Computed values

| formula | symmetry | system | method | remark | result | experiment |
|---|---|---|---|---|---|---|
| chalcopyrite CuInSe2 | I-42d | - | PBE | doubtful | Hill shear modulus 21.11 GPa; polycrystalline Young's modulus (Hill) 55.96 GPa; elastic stiffness c11 69.91 GPa; elastic stiffness c12 44.81 GPa; elastic stiffness c13 45.10 GPa; elastic stiffness c33 70.70 GPa | shear modulus 21.81 GPa (polycrystal, 295 K, from pulse-echo speeds of sound), Young's modulus 68.8 GPa (chalcopyrite, ultrasound) |
| Ge2BiSbTe5 | Cm | (010) surface plane, 12.1 Å thick layer | PBEsol | - | computed Eg 0.49 eV | - |
| CdIn2Se4 | P-42m | neutral In-on-Cd antisite, 28-atom cell, from the pure elements | SevenNet-l3i5 (machine-learned potential) | - | defect formation enthalpy ΔHf 0.01 eV | - |
| Sn2CuCo | P-3m1 | - | PBEsol | - | mean atomic volume 17.3 A^3/atom | - |
| Ge3N4 | I-43d | Se substituting for N, 1 in 16 | PBE | doubtful | substitutional energy 3.18 eV | - |
| C14 YMg2 | - | (10-10) surface plane, 5.2 Å thick layer | r²SCAN | - | mean density of states in a window of roughly ±0.2 eV centred on EF 1.188 states/eV per atom | - |
| Si2CGe | P3m1 | - | PBE | doubtful: it includes the strain energy of another functional's geometry | formation energy per atom 0.37 eV atom⁻¹ | - |
| PdAuSn8 | C222 | (010) surface, 17.4 Å film | LDA | doubtful: it includes the strain energy of another functional's geometry | surface energy per unit area 0.50 J m-2 | - |
| GaInN2 | P3m1 | (11-20) surface plane, 5.0 Å thick layer | PBEsol | - | surface energy per unit area 1.52 J m-2 | - |
| GeSi3 | Pmn21 | (100) surface, 11.6 Å film, hydrogen-capped | r²SCAN | - | electron affinity 3.54 eV | - |
| γ-Ni3Mo | - | (100) surface plane, 8.4 Å thick layer | PET-OMAD-S (machine-learned potential) | - | surface energy per unit area 2.46 J m-2 | - |
| Ni2GeSi | Pmn21 | (010) surface plane, 10.7 Å thick layer | PBE | - | surface energy per unit area 1.63 J m-2 | - |